Computed values

formula; space group; case; method; remark; result; experiment
Fe3 Mn1 Pt1; I4mm; -; PET-OMat-S (machine-learned potential); -; "C44 94.77 GPa; Poisson's ratio (Hill) 0.305; polycrystalline longitudinal elastic wave velocity vl 4.314 km s⁻¹; transverse sound velocity vt of the polycrystalline aggregate 2.286 km s⁻¹; Debye temperature (elastic) 324.5 K"; -
C16H4Cl4N4; P-1; under 6 GPa pressure; SG4; -; effective mass of electrons 1.11 m_e; -
Au1 In4 Ni2; R-3m; -; vdW-DF3-opt2; -; mean atomic volume 19.8 Å3/atom; -
Cu3 F8 Se1; C222; -; DFT (r2SCAN); -; maximum spin magnetic moment on a single atom 0.360 μ_B; -
RuO4 (ruthenium tetraoxide); C2/c; under biaxial strain of -1% in the (100) plane; vdW-DF; doubtful; harmonic average of the effective mass of holes over crystal directions 2.503 m_e; -
NaCaIrH6; P42/mmc; -; RPA@r2SCAN; -; E_f -0.55 eV atom⁻¹; -
NiPt4Al5; P3m1; -; DFT (r2SCAN); -; mean atomic volume 14.7 Å3/atom; -
NiPd3Au2Sn8; Pm; -; AM05; -; average DOS within approximately ±0.4 eV of the Fermi level 0.370 states/eV per atom; -
gray elemental selenium; -; -; HSE06@PBE; -; calculated minimum direct band gap 1.692 eV; smallest direct gap = 1.95 eV (at an unstated temperature)
TaW3S4Se4; Imm2; -; GFN1-xTB (tight binding); -; average DOS within approximately ±0.4 eV of the Fermi level 0.443 states/eV per atom; -
Cu1 Ru4 Ta3; Pmmm; uniaxially strained by -1% along [001]; MACE-MPA-0 (machine-learned potential); -; "strain energy 1.182 meV per atom; tension-positive uniaxial stress -2.493 GPa"; -
Mo3 Pt2 W3; P-4m2; -; optPBE-vdW; -; mean atomic volume 15.9 Å3/atom; -
Cl1 Eu2 H3; P-3m1; under biaxial strain of +2.4% in the (0001) plane; HISS; -; "maximum spin magnetic moment on a single atom 6.835 μ_B; strain energy 6.093 meV per atom; average in-plane stress (σxx + σyy)/2 (tensile > 0) 2.394 GPa"; -
Ac2 Hf1 N2 S2; I4/mmm; -; r2SCAN+SOC; -; effective mass of electrons 0.40 m_e; -
As1 Ga8 N2 P3 Sb2; C2; -; DFT-PBEsol; -; E_f -0.25 eV atom⁻¹; -
Pb7 S1 Te6; R-3m; -; PET-OMAD-S (machine-learned potential); -; lowest Γ-point phonon frequency excluding acoustic modes (imaginary reported as negative) 22.91 cm⁻¹; -
Hg1 Mg1 Te3 Zn1; Imm2; sheared by +3.6% between the [010] and [001] axes; DFT-PBEsol; -; "harmonic average of the effective mass of holes over crystal directions 0.180 m_e; strain energy 2.591 meV per atom; σ_shear 0.729 GPa"; -
Ca4P2BrI; R-3m; -; DFT (r2SCAN); -; effective mass of electrons 0.47 m_e; -
Nb2 Pd1; Fmmm; -; DFT (r2SCAN); -; E_f -0.25 eV atom⁻¹; -
Cu1 P2 U1; I4/mmm; under biaxial strain of +3% in the (001) plane; HSE12s; -; calculated VBM–CBM gap 0.00 eV; -
NbAlCo2; Amm2; -; DFT (LDA); -; calculated VBM–CBM gap 0.00 eV; -
Pt2 Sn1 Y1; P6_3/mmc; uniaxially strained by -1.5% along [1-100]; DFT-PBEsol; -; "average DOS within approximately ±0.2 eV of the Fermi level 0.440 states/eV per atom; strain energy 2.101 meV per atom; tension-positive uniaxial stress -2.319 GPa"; -
Mg1 Ni7; Fm-3m; -; WC; -; magnetic moment 0.40 μB/atom; -
FrKLuAgCl6; F-43m; -; DFT (r2SCAN); -; E_f -2.08 eV atom⁻¹; -
C1 Cd1 Mo2; R3m; -; GAM; -; mean atomic volume 14.5 Å3/atom; -
Ag2 Cl6 In1 Li1; R3; -; DFT-PBEsol; -; mean atomic volume 21.9 Å3/atom; -
Li2 Si1 Zn1; F-43m; -; vdW-DF-cx; -; bulk modulus B 52 GPa; -
Fe7Ni; Cmmm; +3.6% biaxial strain in the (001) plane; DFT-PBEsol; -; calculated VBM–CBM gap 0.00 eV; -
Na1 O4 Ti2; Fd-3m; -; AM05; -; average DOS within approximately ±0.4 eV of the Fermi level 0.353 states/eV per atom; -
InAl3N4; R3m; -; SCAN+rVV10; -; mean atomic volume 11.5 Å3/atom; -
C6 F8 O4; P-1; under 1.5 GPa pressure; rVV10; doubtful; length of lattice vector b 4.963 Å; -
Pd8 Ru1; I4/mmm; -; PBEsol+SOC; -; "average DOS within approximately ±0.2 eV of the Fermi level 1.541 states/eV per atom; maximum spin magnetic moment on a single atom 1.636 μ_B; largest magnitude of the atomic orbital moment μL 0.043 μ_B"; -